graftonite Fe3(PO4)2 (P21/c): calculated and measured properties

Volume: calculated: r2SCAN+U 11.65 Å³/atom | experiment: 11.57 Å³/atom (diffraction)